First-principles data

We ran r2SCANh on SrRu2S6 (#162) and found that its computed band gap is 0.4 eV. We ran r2SCAN+SOC on In4NSb3 (#156) and found that its density of states within about 0.2 eV of the Fermi level is 0.151 states/eV per atom. We ran AM05 on C15 ZrFe2 (Fd-3m) (-1% biaxial strain in the (001) plane) and found that its density of states within about 0.2 eV of the Fermi level is 0.897 states/eV per atom, its spin polarisation near the Fermi level is -14.95 % and its largest spin moment on one atom is 1.671 μB. In the lab, unstrained ZrFe2 (MgCu2 type, Fd-3m) shows an ordered moment of 1.56 μB (for Fe). We ran r²SCAN on NaMg2AlSeS3 (#8) ((010)-plane biaxial strain: +2%) and found that its mean electron effective mass is 0.29 m_e. When PtTi (#12) is calculated with PET-OMAD-S (machine-learned potential), the energy relative to the P213 structure is -6.09 meV/atom. When Co6PdNi (#25) is calculated with MACE-MPA-0 (machine-learned potential), the formation energy is 0.0 eV/atom. We ran HSE06+D3(BJ) on C8H18N2O4 (#12) and found that its computed band gap is 6.8 eV. We ran HSE06 on CuS2O7 (#2) (constrained to the CdS2O7 lattice) and found that its computed band gap is 3.3 eV. We ran OFR2 on Co3PtCu2 (#38) (remark: doubtful: it includes the strain energy of another functional's geometry) and found that its formation energy is 0.0 eV/atom. When Pb2HfNbO6 (Fm-3m) is calculated with SevenNet-l3i5 (machine-learned potential) (remark: without LO-TO splitting), the highest zone-center phonon frequency is 739 cm-1. We ran PET-OMAD-S (machine-learned potential) on CaPtO3 (#186) and found that its volume is 14 Å³/atom. Experiment gives CaPtO3 (Cmcm) a volume of 11.40 Å³/atom (diffraction). We ran r²SCAN on Fe3CoPd4 (#123) and found that its density of states within about 0.2 eV of the Fermi level is 0.625 states/eV per atom, its spin polarisation near the Fermi level is -58.02 % and its largest spin moment on one atom is 3.153 μB. We ran PET-OMat-S (machine-learned potential) on HfPt2P2 (#164) and found that its lowest optical phonon at the zone centre (negative if imaginary) is 69.67 cm⁻¹. When HgBrI (#36) is calculated with HSE06+D3, the lattice constant a is 4.843 Å, the lattice constant b is 7.353 Å, the lattice constant c is 13.38 Å, the density is 5.679 g/cm³, the mean distance to the nearest neighbour is 2.517 Å and the shortest distance from I to its first shell of neighbours is 2.617 Å. When HfSn2Se6 (#148) is calculated with rev-vdW-DF2, the computed band gap is 0.0 eV. We ran PBE0 on ordered Ga0.875Al0.125Se0.625S0.375 (#156) and found that its computed band gap is 2.8 eV. When ZnTe (P63mc) (-1% biaxial strain in the (0001) plane) is calculated with PET-OMat-S (machine-learned potential), the energy relative to the unstrained cell is 1.730 meV/atom and the mean in-plane stress, positive in tension is -0.967 GPa. When SnTeS4 (#10) is calculated with r2SCAN+D3(BJ), the lattice constant a is 5.933 Å, the lattice constant b is 3.720 Å, the lattice constant c is 6.472 Å, the density is 4.355 g/cm³, the mean distance to the nearest neighbour is 2.595 Å and the β of the conventional cell is 90.04 °. We ran vdW-DF-cx on Sc4CoPt3 (Pmm2) and found that its density of states within about 0.2 eV of the Fermi level is 0.833 states/eV per atom. When PdGaSn (#160) is calculated with LDA, the density of states within about 0.2 eV of the Fermi level is 0.406 states/eV per atom and the mean Fermi velocity is 7.475 10⁵ m/s. When NiAu4 (I4/mmm) is calculated with r2SCAN+rVV10, the formation energy is 0.0 eV/atom. We ran PET-OMAD-S (machine-learned potential) on Cu2ZnSiSSe3 (#8) (Cm site ordering, fraction of unlike pairs = 67%) and found that its volume is 20 Å³/atom. We ran HSE06 on Ga4AlInN6 (#146) ((11-20)-plane biaxial strain: +2%) and found that its volume is 12 Å³/atom. When neptunium disilicide (NpSi2) (#15) ((001)-plane biaxial strain: +1.5%) is calculated with HSE06, the net magnetic moment is 0.0 μB/atom.